1. ordered Hf0.5Zr0.5MoSi in Pmc21, -1.6% equibiaxial strain in (001): LDA average DOS within approximately ±0.4 eV of the Fermi level 0.467 states/eV per atom
2. ordered Sn0.5Ge0.5Se2, nanosheet: PBEsol IP 5.73 eV
3. Cu2Ni in I4/mmm: WC computed energy gap 0.00 eV
4. MgS in P63mc, -1% biaxial strain in the (0001) plane: PBEsol electron band mass 0.25 m_0
5. Rh2O3(II)-type Ga2O3: SevenNet-0 (machine-learned potential) volume 9.8 Å³/atom [experiment: Ga2O3 (C2/m): volume = 10.44 Å³/atom (273 K, diffraction)]
6. h-MgO in P63/mmc, -2.4% equibiaxial strain in (11-20): SCAN (remark: without LO-TO splitting) highest optical phonon frequency at Γ 608 cm-1 [experiment: unstrained MgO (rocksalt, Fm-3m): highest zone-centre phonon = 396.5 cm⁻¹ (single crystal, 295 K, infrared reflectance)]
7. B4AsSb3 in P-4m2: PBE ρ 5.811 g/cm^3, average nearest-neighbor distance 2.225 Å, a 3.654 Å, c-axis length 10.35 Å, mean B-site bond distance (CN = 4) 2.239 Å
8. TiAlSb2 in P-4m2: SevenNet-l3i5 (machine-learned potential) (remark: without LO-TO splitting) highest optical phonon frequency at Γ 250 cm-1
9. C54-TiSi2, -2% axial strain in the [001] direction: PBEsol longest Ti bond length in the first coordination shell 2.752 Å, average transverse strain 0.308 %
10. wurtzite GaSb in P63mc, [1-100]–[11-20] shear strain: +3.38%: PET-MAD-S 1.6 (machine-learned potential) (remark: without LO-TO splitting) highest optical phonon frequency at Γ 222 cm-1 [experiment: GaSb (F-43m): highest zone-centre phonon = 226 cm⁻¹ (by Raman scattering, on a bulk sample)]
11. ordered In0.8Ga0.2Sb in Cm: PET-OMat-S (machine-learned potential) ΔHf -0.11 eV per atom
12. BiSb3Te6 in Cm, (100) plane strained biaxially by +2.4%, remaining dimensions unchanged: PBE+D3(BJ) average nearest-neighbor distance 3.064 Å, minimum first-shell coordination distance d_min of Bi 3.101 Å, longest Bi bond length in the first coordination shell 3.237 Å